Simulation summary

## Sr$_6$HfO$_8$ in Fm-3m, no. 225
SCAN results
cell volume per atom: 17 Å³ per atom

## Ta3CrC4 in R-3m
DFT-r2SCAN results
cell volume per atom: 11 Å³ per atom

## Ba2Nd2Fe4O11 in Cmmm
r²SCAN+U results
cell volume per atom: 13 Å³ per atom
experiment: Ba2Nd2Fe4O11 (Pmna): volume 12.74 Å³/atom (diffraction)

## Ca3LaSb3 in R-3
r²SCAN+rVV10 results
cell volume per atom: 35 Å³ per atom

## Ba$_6$Ag$_5$ in Immm, no. 71
DFT-r2SCAN results
cell volume per atom: 37 Å³ per atom

## TaFeRuAl in F-43m, no. 216
DFT-r2SCAN results
cell volume per atom: 14 Å³ per atom

## SbTe$_2$ in C2/m, no. 12
r²SCAN+D4 results
cell volume per atom: 36 Å³ per atom

## Nb$_3$Ag in C2/m, no. 12
DFT-r2SCAN results
cell volume per atom: 18 Å³ per atom

## TiNi$_{12}$Si$_3$ in Im-3m, no. 229
DFT-r2SCAN results
cell volume per atom: 11 Å³ per atom

## SrLaCu$_4$ in P6/mmm, no. 191
DFT-r2SCAN results
cell volume per atom: 21 Å³ per atom

## Ba$_5$Bi$_3$ in P6$_3$/mcm, no. 193
r²SCAN+rVV10 results
cell volume per atom: 44 Å³ per atom

## PdInTe$_4$ in C2/c, no. 15
r²SCAN+rVV10 results
cell volume per atom: 27 Å³ per atom

## Ni12GeSb3 in P4/mmm
DFT-r2SCAN results
cell volume per atom: 12 Å³ per atom

## Li$_5$Ru$_4$O$_{12}$ in P2/m, no. 10
DFT-r2SCAN results
cell volume per atom: 10 Å³ per atom

## MnFe$_2$Sn$_3$ in Cmmm, no. 65
DFT-r2SCAN results
cell volume per atom: 19 Å³ per atom

## Y$_6$Nb$_3$C$_8$ in P-31m, no. 162
DFT-r2SCAN results
cell volume per atom: 15 Å³ per atom

## MgSeO4·3H2O in P213
DFT-r2SCAN results
cell volume per atom: 10 Å³ per atom

## PtSbI in P-1, no. 2
r²SCAN+rVV10 results
cell volume per atom: 29 Å³ per atom

## PdGe$_{64}$ in R-3m, no. 166
DFT-r2SCAN results
cell volume per atom: 23 Å³ per atom

## CuZnSc2GaO6 in C2/m
DFT-r2SCAN results
cell volume per atom: 12 Å³ per atom

## Ga$_2$MoO$_6$ in P4$_2$/mnm, no. 136
r²SCAN+U results
cell volume per atom: 10 Å³ per atom

## Sr$_2$LaAl$_2$O$_7$ in I4/mmm, no. 139
DFT-r2SCAN results
cell volume per atom: 12 Å³ per atom

## NbFeOsAl in F-43m, no. 216
r²SCANh results
cell volume per atom: 14 Å³ per atom

## Yb$_3$Ni$_7$B$_2$ in P6$_3$/mmc, no. 194
DFT-r2SCAN results
cell volume per atom: 13 Å³ per atom